First-principles data

formula; space group; system; functional; remark; result; experiment
PdIn2Se4 (palladium indium selenide); P4/mcc; -; r2SCAN+rVV10; -; total magnetic moment per atom 0.0 Bohr magnetons per atom; -
TiGeRuO6; Pc; -; r²SCAN; -; average volume per atom 10 Å³ per atom; -
Pd2CoSb; Fm-3m; double counting: fixed, bands: r2scan, kelvin: 600; r2SCAN+DMFT at 600 K with a fixed double counting; -; proportion of states on the magnetic ions at the poorer edge of the DMFT band gap, defined as 0 if the gap is absent or set by a broad band 0.00 %; -
Mn5PdPt4 intermetallic; P4/m; (100) surface plane; r²SCAN; -; E_surf 2.1 J/m^2; -
Hf2VO6 (hafnium vanadium oxide); P4_2/mnm; -; r2SCAN+U; the magnetic order is undecided; "site magnetic moment (max.) 0.83 μ_B; μ0M 0.11 T; energy gain of the FM state over the most stable alternative spin configuration 0.0 meV per magnetic atom"; -
LaAlO3 (lanthanum aluminum oxide); C2/c; -; an optimally tuned hybrid with spin-orbit coupling; -; calculated band-gap energy 7.3 eV; LaAlO3 (R-3c): band gap 5.6 eV (single crystal, optical measurement)
SrO2 (strontium oxide); P4_332; -; r²SCAN; -; total magnetic moment per atom 0.0 Bohr magnetons per atom; -
NdTh2Sb3Te; Cc; -; HSE06; 4f levels left out; calculated band-gap energy 0.3 eV; -
Fe9O14; P21/c; -; r2SCAN+U; -; compression modulus 203 GPa; -
NiFe2SiO6; P-1; -; HSE06; -; "calculated smallest direct band-gap energy Eg,dir 3.54 eV; mass density 4.68 g/cm3"; -
Ir4Si3; P-3m1; -; r²SCAN; -; "mass density 14.25 g/cm3; formation energy with respect to competing phases 120 meV/atom; atomisation energy per atom 6.65 eV atom⁻¹; DOS at EF 0.17 per eV per atom"; -
Sn2IrO6 (tin iridium oxide); Pmn2_1; -; r2SCAN+rVV10; the magnetic order is undecided; "site magnetic moment (max.) 0.26 μ_B; μ0M 0.02 T; absolute value of the spin polarization at EF 0.00 %; energy gain of the FM state over the most stable alternative spin configuration -1 meV per magnetic atom"; -